LiInSe₂ (P4̄m2); SevenNet-l3i5 (machine-learned potential); ΔE_f: -0.88 eV per atom
AlInO₃ (R3c), P = 15 GPa; PBE; m_e*: 0.31 mₑ
Pb₂ZrSnO₆ (Fm3̄m), P = 5 GPa; AM05; mean atomic volume: 13.4 Å^3/atom
ε-Ti₂N, +1% biaxial strain parallel to (001), zero out-of-plane strain; PBE; average nearest-neighbor distance: 2.087 Å; minimum first-shell distance around Ti: 2.087 Å; d_max from Ti to its first coordination shell: 2.105 Å
Y2SeTe2 (P-6m2); MACE-MPA-0 (machine-learned potential); mean atomic volume: 36.6 Å^3/atom
NaNO2 (Imm2), +1.5% shear strain between [001] and [100]; PBEsol; calculated energy gap: 2.39 eV; vs expt.: unstrained NaNO2 (Imm2): optical gap = 3.14 eV (293 K)
CuScF4 (R-3m); revPBE; calculated energy gap: 0.75 eV
MgSnN2 (P3m1), on the lattice of MgGeN2; PET-OMat-S (machine-learned potential); B_0: 218 GPa
Ba₂SnTiO₆ (Fm3̄m), (001) in-plane biaxial strain of -2%; PET-OMat-S+D3(BJ) (machine-learned potential) (remark: without LO-TO splitting); highest Γ-point phonon frequency: 773 cm⁻¹
cubic SrTiO₃, (001) in-plane biaxial strain of +4.5%; PBEsol; mean atomic volume: 12.6 Å^3/atom; vs expt.: unstrained SrTiO3 (Pm-3m): volume = 11.85 Å³/atom (diffraction)
matlockite-type PbFBr; SCAN; directionally averaged hole effective mass (harmonic mean): 1.281 mₑ
C14 ScFe₂ (P6₃/mmc), (0001) in-plane biaxial strain of +1%; PET-OMat-S (machine-learned potential); energy difference ΔE with respect to the unstrained lattice: 1.579 meV per atom; average of the two in-plane principal stresses (tension taken as positive): 1.812 GPa
Rb₂CuCl₄ (Cmce), +2% biaxial strain parallel to (001), zero out-of-plane strain; vdW-DF-cx; magnetic moment: 0.13 μB per atom
Li₂NaBi (Fm3̄m); PBE; frequency of the lowest Γ-point optical mode (negative values denote imaginary frequencies): 121.8 cm⁻¹
MnNiBr₄ (P4/nbm); optB86b-vdW; magnetic moment: 0.50 μB per atom
BaHf₃O₆ (P4/mmm), keeping the BaTi₃O₆ lattice; PBEsol; average nearest-neighbor distance: 2.072 Å; mean distance between the Hf site and its first-shell neighbors: 2.270 Å